In2Ni3 (space group #194) / PBEsol (remark: without LO-TO splitting) / highest optical phonon frequency at Γ: 261 1/cm
CuNiLa2Si4 (space group #5) / HSE06 / electronic DOS in a window of about ±0.4 eV centered on the Fermi energy: 0.236 states/eV per atom
NiRuTa2Si2 (space group #160), (11-20) facet, film thickness 6.1 Å / SCAN+rVV10 / work function: 4.50 eV
LuLaO3 (space group #62), S(O) (4-fold site), site fraction 1/24 / HSE06 / calculated widest DOS gap near the Fermi level EF: 5.712 eV / calculated highest occupied to lowest unoccupied eigenvalue gap: 5.712 eV [observed: LuLaO3 (Pnma): optical gap 5.6 eV (at an unstated temperature, on a single crystal)]
Al5NAs4 (space group #8), As(Al)^0 (site 2 of 5), 50-atom supercell, elemental reference states / MS1 (remark: doubtful: it includes the strain energy of another functional's geometry) / E_f: 2.66 eV
Ni7Pt2Co2 (space group #12), (100) facet, film thickness 11.4 Å / r²SCAN / ⟨dNN⟩: 2.433 angstrom / slab thickness d between the centres of the outermost atoms: 11.07 angstrom / minimum atomic pair distance r_min: 2.356 angstrom
Mo3W2V3 (space group #71), (010) facet, film thickness 10.9 Å / HSE06 / calculated bandgap energy: 0.00 eV
RuTaO4 (space group #109), (110) facet, film thickness 9.6 Å / r²SCAN / ⟨dNN⟩: 1.919 angstrom / slab thickness d between the centres of the outermost atoms: 9.233 angstrom / minimum atomic pair distance r_min: 1.850 angstrom
Bi2STeI2, sheet / BLYP (remark: doubtful) / ionization energy: 5.91 eV
Ir8ReMn (space group #83) / r²SCAN / Poisson's ratio (Voigt–Reuss–Hill average): 0.247 / polycrystalline longitudinal elastic wave velocity vl: 5.348 km/s / S-wave velocity of the polycrystalline material: 3.100 km/s / elastic-constant Debye temperature TD: 423.2 K
K3H2F (space group #71), (100) facet, film thickness 3.9 Å / HSE06 / electron affinity χ: 0.56 eV
RbGaSbH (space group P3m1) / r²SCAN / formation energy per atom: -0.43 eV per atom